* Ni9CuSn2 (P4/mmm): r2SCAN copper site moment 0.04 μ_B
* SrCoO3 (R-3m): r2SCAN+U magnetic moment 0.6 Bohr magnetons per atom [expt.: SrCoO3 (cubic perovskite, Pm-3m): saturation moment per atom = 0.5 μB]
* orthorhombic Ba2AgInTe5 (Cmc21): r2SCAN + SOC spin splitting ΔE_VB 6 meV, α (VB spin splitting) 0.22 eV Å, spin splitting of the conduction band 20 meV
* Hf4Ru12C3 (P4/mmm): r2SCAN avg. Bader charge (Hf) 1.74 e, avg. Bader charge (Ru) -0.33 e, avg. Bader charge (C) -1.00 e
* monoclinic Y6CSe5 (C2/m): r2SCAN intraband plasma frequency 3.65 eV, square root of the mean-square Fermi velocity 5.38 ×10⁵ m/s, resistivity–mean free path product (ρλ) 20.6 ×10⁻¹⁶ Ω m², minimum plasma energy ħω_p 3.49 eV, Drude plasma energy (maximum over directions) 3.77 eV, ρ_0λ along the best axis 19.8 ×10⁻¹⁶ Ω m²
* orthorhombic Nb6Mo5Rh (Immm): r2SCAN Nb 4d PDOS at E_F (states/eV/Nb atom) 0.35, Mo 4d PDOS at E_F (states/eV/Mo atom) 0.61, Rh 4d PDOS at E_F (states/eV/Rh atom) 0.41
* MgAg8 (I4/mmm): r2SCAN ε_2 at 3 eV excluding the intraband (Drude) term 1.3, ε_2 at 5 eV excluding the intraband (Drude) term 3.9
* tetragonal Ni6GaGe (P4/mmm): r2SCAN fractional change in magnetic moment per fractional change in volume 1.20, B 209 GPa
* monoclinic Mn4(C2O4)(PO4)2·2H2O (P21/c): r2SCAN+U+rVV10 bulk modulus B_0 68 GPa
* ScZnGa6 (Cmmm): r2SCAN avg. Bader charge (Sc) 1.43 e, avg. Bader charge (Zn) -0.08 e, avg. Bader charge (Ga) -0.23 e
* TiTaC (C2/m): r2SCAN optical absorption per unit volume of a small spherical particle in water between 400 and 700 nm 12 μm²/μm³, optical absorption per unit volume of a small spherical particle in water between 700 and 1350 nm 6.1 μm²/μm³
* triclinic CaLa4Co2 (P-1): r2SCAN product of resistivity and electron mean free path along the least favourable axis 62.9 ×10⁻¹⁶ Ω m²
* monoclinic Y4GeSbTe2 (P2/m): r2SCAN+rVV10 absolute value of the nuclear quadrupole coupling constant of antimony 20.0 MHz, highest-frequency Sb NQR line 5.93 MHz
* triclinic Ni3OF5 (P1): r2SCAN+U atomic volume 11 Å^3/atom
* hexagonal Rh7B3 (P63mc): r2SCAN density of states at the Fermi level 0.96 per eV per atom
* monoclinic K2Na2Sn3S8 (C2/c): r2SCAN+rVV10 E_f -1.0 eV atom⁻¹
* triclinic KScHBP2O9 (P-1): r2SCAN K 3p orbital occupancy per atom 6.0, band center ε_3p − E_VBM of occupied K states -10.90 eV, Sc 3d orbital occupancy per atom 1.1, band center ε_3d − E_VBM of occupied Sc states -3.22 eV, H 1s orbital occupancy per atom 0.3, band center ε_1s − E_VBM of occupied H states -6.43 eV
* Na3PuBr6 (R3): r2SCAN+U E_f -1.9 eV atom⁻¹
* Y2Au3Al4Sn (P-4m2): r2SCAN atomic volume 20 Å^3/atom
* orthorhombic ScAgGa6 (Cmmm): r2SCAN shortest Ag–Ga bond length 2.61 Å, smallest gallium–gallium separation d_min 2.67 Å, shortest Sc–Ga bond length 2.94 Å
* tetragonal Bi2Cu2ScO4Te2 (I4/mmm): r2SCAN+rVV10 (remark: metallic, and in good metals electrons carry most of the heat) ratio of bulk modulus to shear modulus 1.94, longitudinal wave speed c_L 4.03 km/s, transverse wave speed c_T 2.23 km/s, average sound velocity 2.48 km/s, θ_D 285 K, minimum lattice contribution to the thermal conductivity 0.70 W/m·K
* triclinic CuC5N2H5I (P-1): r2SCAN+rVV10 shifted to the HSE06 gap calculated onset–gap separation (E_onset − E_gap) 0.09 eV, threshold energy for direct absorption of 10 per micrometer 2.07 eV, limiting efficiency of a 0.5-micrometre-thick solar cell based on the direct absorption spectrum 27.4 %
* monoclinic Na2MnPuSe4 (P2/m): r2SCAN calculated SOC-corrected band gap 0.00 eV
* orthorhombic Ca2MnAlO5 (Ima2): HSE06 magnitude of the largest Mn magnetic moment within atomic spheres 3.31 μ_B